DFT results

crystal & symmetry & system & observed & theory & remark & V/N [Å^3/atom] \\
\hline
Hf1 In1 Nb3 Pd1 & P1, #1 & - & - & DFT-PBEsol & - & 17.9 \\
Mg1 S4 Zn3 & P$\bar{4}$3m, #215 & - & - & DFT-r2SCAN & - & 20.3 \\
full-Heusler ScCo$_{2}$Sn & - & at p = 15 GPa & ScCo2Sn (Fm-3m) at ambient pressure: volume 14.81 Å³/atom (diffraction) & DFT-HSE06 & doubtful & 14.1 \\
chalcopyrite magnesium germanium arsenide & - & at p = 1.5 GPa & - & MS-B86bl & - & 24.6 \\